Calculated properties

HSE06 gives xenotime yttrium phosphate a calculated smallest direct band-gap energy Eg,dir of 8.03 eV and a calculated band gap including spin-orbit coupling of 7.83 eV. Experiment gives it an optical gap of 8.55 eV (powder, 7 K, exciton peak in VUV luminescence excitation spectrum). r²SCAN+U gives CoF4Sn (P-1) a bulk modulus of 32 GPa. r²SCAN+U predicts that ClCrMoO4 (C2/m) has a convex hull distance ΔE_hull of 13 meV per atom and a crystallographic density Dx of 3.57 g/cm3. r2SCAN predicts that NiRh6Ru (P4/mmm) has an orbital-resolved DOS at EF for Ni 3d (eV⁻¹ per Ni atom) of 1.21, an orbital-resolved DOS at EF for Ru 4d (eV⁻¹ per Ru atom) of 0.98 and an orbital-resolved DOS at EF for Rh 4d (eV⁻¹ per Rh atom) of 0.95. r²SCAN+rVV10 predicts that Bi2Cd (I4/mmm) has an interband part of Im ε(ω) at a photon energy of 3 eV of 12 and an interband part of Im ε(ω) at a photon energy of 5 eV of 3.1. r²SCAN+rVV10 predicts that C11H16Cl2HgN4 (P-1) has an effective mass of holes in a direction inclined at 18° to [110] of 19 mₑ, an effective mass of holes in a direction inclined at 11° to [1−10] of 20 mₑ and a hole effective mass at 17 degrees from the direction perpendicular to the ab plane of 37 mₑ. r2SCAN gives ordered BaIn0.5Ga1.5Al2 (P-4m2) a calculated bandgap of 0.00 eV. r2SCAN gives CaH6MnZn (P6_3/mmc) a main component Vzz of the EFG tensor at H of 0.81 ×10²¹ V/m², an EFG asymmetry parameter η at the H site of 0.41, an absolute value of the nuclear quadrupole coupling constant of hydrogen of 0.056 MHz and a highest H NQR frequency of 0.048 MHz.